First-principles data

Formula & Symmetry & Case & Method & Remark & Result & lab value \\
\hline
Mg₂GeSiN₄ & Pc & - & DFT (LDA) & - & lattice parameter a 5.049 Å; cell length b 5.351 Å; unit-cell edge length c 8.212 Å & - \\
ScInAl2O6 & R3 & Ge substituting for Al (site 1 of 2), 1 in 8 & DFT-PBE & - & lattice parameter a 5.189 Å; unit-cell edge length c 13.39 Å; mean dopant–neighbour distance over the 6 closest atoms 1.950 Å; per-atom volume change ΔV/V0 1.043 % & - \\
CuTi₂S₄ (copper titanium sulfide) & I4₁/amd & zinc substitutional on copper (ZnCu), 1/4 substitution & DFT-PBE & - & lattice parameter a 7.105 Å; unit-cell edge length c 10.06 Å; mean dopant–neighbour distance over the 4 closest atoms 2.306 Å; per-atom volume change ΔV/V0 0.931 % & - \\
NaCl-type HfC & - & titanium substitutional on hafnium (TiHf), 1/16 substitution & DFT-PBE & - & lattice parameter a 4.631 Å; mean dopant–neighbour distance over the 6 closest atoms 2.280 Å; per-atom volume change ΔV/V0 -1.044 % & - \\
rocksalt LiBr & - & sulfur substitutional on bromine (SBr), 1/16 substitution & DFT-PBEsol & - & lattice parameter a 5.389 Å; mean dopant–neighbour distance over the 6 closest atoms 2.557 Å; per-atom volume change ΔV/V0 -1.174 % & - \\
scheelite-type SrMoO₄ & - & - & DFT-PBE & - & lattice parameter a 5.463 Å; unit-cell edge length c 12.19 Å & a = 5.396, c = 12.025 Å \\
FeCo5 & P-6m2 & Mn substituting for Fe, 25% Mn & DFT-PBEsol & doubtful & lattice parameter a 2.456 Å; unit-cell edge length c 11.93 Å; mean dopant–neighbour distance over the 12 closest atoms 2.450 Å; per-atom volume change ΔV/V0 -0.794 % & - \\
SnGe₂SeTe₂ & Cm & gold substitutional on germanium (AuGe) (site 1 of 2), 1/8 substitution & DFT-r2SCAN & - & lattice parameter a 7.895 Å; cell length b 4.189 Å; unit-cell edge length c 10.33 Å; mean dopant–neighbour distance over the 6 closest atoms 3.041 Å; per-atom volume change ΔV/V0 0.293 % & - \\
ordered In₀.₈Ga₀.₂As & R3m & - & DFT-PBEsol & - & lattice parameter a 4.249 Å; unit-cell edge length c 52.08 Å; crystallographic density Dx 5.527 g/cc; mean NN distance 2.579 Å; minimum distance between any two atoms 2.456 Å & - \\
InGa5As6 & Pm & Si substituting for As (site 2 of 6), 1 in 24 & DFT-PBEsol & - & lattice parameter a 7.018 Å; cell length b 4.041 Å; unit-cell edge length c 9.928 Å; mean dopant–neighbour distance over the 4 closest atoms 2.388 Å; per-atom volume change ΔV/V0 -0.196 % & - \\
FeNi & R-3m & - & DFT-PBE & - & lattice parameter a 2.516 Å; unit-cell edge length c 12.39 Å; crystallographic density Dx 8.399 g/cc; mean NN distance 2.516 Å; minimum distance between any two atoms 2.516 Å & FeNi (tetrataenite, P4/mmm): density 8.275 g/cm³ (calculated from cell) \\
Na₄IrO₄ (sodium iridium oxide) & I4/m & - & DFT-PBE & - & lattice parameter a 7.262 Å; unit-cell edge length c 4.762 Å; crystallographic density Dx 4.605 g/cc; mean NN distance 2.101 Å; minimum distance between any two atoms 1.938 Å & a = 7.184, c = 4.725 Å (tetragonal, 300 K, powder XRD) \\
ZrSnSe4 & P2/m & - & PBE+D3(BJ) & - & lattice parameter a 5.975 Å; cell length b 3.773 Å; unit-cell edge length c 6.706 Å; crystallographic density Dx 5.780 g/cc; mean NN distance 2.698 Å; β angle of the conventional unit cell 92.22 deg & - \\
ordered Ga₀.₄Al₀.₆Sb & Cm & - & DFT-r2SCAN & - & lattice parameter a 7.554 Å; cell length b 4.363 Å; unit-cell edge length c 17.95 Å & - \\
TaMo₃S₅Se₃ & Pm & - & PBE+D3(BJ) & - & lattice parameter a 5.606 Å; cell length b 3.237 Å; unit-cell edge length c 12.24 Å; β angle of the conventional unit cell 90.52 deg & - \\
ordered Ge₀.₂₅Si₀.₇₅O₂ & P2/m & nitrogen substitutional on oxygen (NO) (site 4 of 4), dopant: N, 6.25% & DFT-PBE & - & lattice parameter a 4.303 Å; cell length b 2.758 Å; unit-cell edge length c 8.621 Å; mean dopant–neighbour distance over the 3 closest atoms 1.828 Å; per-atom volume change ΔV/V0 0.847 % & - \\